formula	symmetry	case	method	remark	result	lab value
cadmium telluride	-	-	r2SCAN+rVV10	without LO-TO splitting	maximum zone-center phonon frequency (no LO-TO splitting) 140 cm^-1	highest zone-centre phonon 141 cm⁻¹ (Raman scattering)
Mg4TeSe3	P-43m	-	r2SCAN	-	ΔHf -1.35 eV per atom	-
TbSbO4	P-1	-	Boltzmann equation in r2SCAN	-	Wigner coherence term as a fraction of the total lattice thermal conductivity at room temperature (r2SCAN, Boltzmann transport) 6.89 %; κL,max/κL,min at room temperature (r2SCAN, BTE) 1.55; lattice thermal conductivity along the least conductive direction at room temperature (r2SCAN) 3.95 W/mK; mean ratio of phonon line width to phonon frequency at room temperature (DFT-BTE, r2SCAN) 1.51 %; direction-averaged lattice contribution to the thermal conductivity at room temperature from Boltzmann transport theory at the r2SCAN level 5.37 W/mK	-
Sc2GeO5	C2/c	gap: G0W0, wavelength: 193, period: 100, width: 30, height: 150	Meep, on r2SCAN+rVV10 with the gap of G₀W₀@r2SCAN	-	WGP extinction ratio at 193 nm 0.0 dB; wire-grid transmittance T at λ = 193 nm 96 %	-
Hf2CSb	P63/mmc	-	PBEsol	-	rigidity modulus 67 GPa; Young modulus 176 GPa	-
Ag6Cd (11-20) surface	R-3	-	r2SCAN	-	work function φ 4.22 eV	-
grattarolaite (Fe3O3(PO4))	R3m	-	r2SCAN	-	rigidity modulus 54 GPa; Young modulus 144 GPa	-
MgNi5B2	Immm	-	r2SCAN	-	theoretical density 6.80 g/cc; formation energy with respect to competing phases 86 meV per atom; E_coh per atom 4.91 eV per atom; DOS at EF 0.43 per eV per atom	-